Computed values

We ran GGA-PBEsol on Na3SbTe4 (I-43m) and found that its shear modulus (Hill average) is 5.62 GPa, its Young's modulus (Hill average) is 15.35 GPa, its elastic constant C11 is 24.92 GPa, its elastic constant C12 is 16.12 GPa, its elastic constant C44 is 6.62 GPa and its Poisson's ratio (Hill average) is 0.366.
When Ga4SiC4 (P63mc) (on the lattice of Al4SiC4) is calculated with GGA-PBEsol, the shear modulus (Hill average) is 127.6 GPa, the Young's modulus (Hill average) is 316.6 GPa, the elastic constant C11 is 394.3 GPa, the elastic constant C12 is 139.1 GPa and the elastic constant C13 is 86.41 GPa.
We ran MACE-MPA-0 (machine-learned potential) on CrMo₃C₂N₂ (P3m1) and found that its shear modulus (Hill average) is 176.8 GPa, its Young's modulus (Hill average) is 462.1 GPa, its elastic constant C11 is 618.6 GPa, its elastic constant C12 is 261.2 GPa, its elastic constant C13 is 271.8 GPa and its elastic constant C33 is 759.7 GPa.
When Zr₄MoGa (P4/mcc) is calculated with MACE-MPA-0 (machine-learned potential), the shear modulus (Hill average) is 28.38 GPa, the Young's modulus (Hill average) is 77.89 GPa, the elastic constant C11 is 126.5 GPa, the elastic constant C12 is 93.20 GPa, the elastic constant C13 is 87.09 GPa and the elastic constant C33 is 126.8 GPa.
When MgZnLa₂In₂ (Immm) is calculated with PET-MAD-S 1.6 (machine-learned potential), the shear modulus (Hill average) is 17.46 GPa, the Young's modulus (Hill average) is 47.25 GPa, the Poisson's ratio (Hill average) is 0.353, the longitudinal speed of sound in a polycrystal is 3.539 km/s, the transverse speed of sound in a polycrystal is 1.688 km/s and the elastic Debye temperature is 188.5 K.
When CuZnInSe₃ (Cm) is calculated with MACE-MPA-0 (machine-learned potential), the shear modulus (Hill average) is 19.63 GPa, the Young's modulus (Hill average) is 52.15 GPa, the Poisson's ratio (Hill average) is 0.328, the longitudinal speed of sound in a polycrystal is 3.785 km/s, the transverse speed of sound in a polycrystal is 1.915 km/s and the elastic Debye temperature is 219.0 K. In experiments on CuZnInSe3 (alloy, F-43m), the Debye temperature is 223 K (calorimetric, fit of Cp/T against T² below 6 K).
We ran SevenNet-0 (machine-learned potential) on MoPdSe4 (P21/c) and found that its shear modulus (Hill average) is 19.36 GPa, its Young's modulus (Hill average) is 53.74 GPa, its Poisson's ratio (Hill average) is 0.388, its longitudinal speed of sound in a polycrystal is 3.856 km/s, its transverse speed of sound in a polycrystal is 1.650 km/s and its elastic Debye temperature is 203.9 K.
When Hg₄S₂SeTe (P3m1) is calculated with Stillinger-Weber (force field), the shear modulus (Hill average) is 17.95 GPa, the Young's modulus (Hill average) is 48.52 GPa, the elastic constant C11 is 76.46 GPa, the elastic constant C12 is 43.13 GPa, the elastic constant C13 is 41.06 GPa and the elastic constant C33 is 88.05 GPa.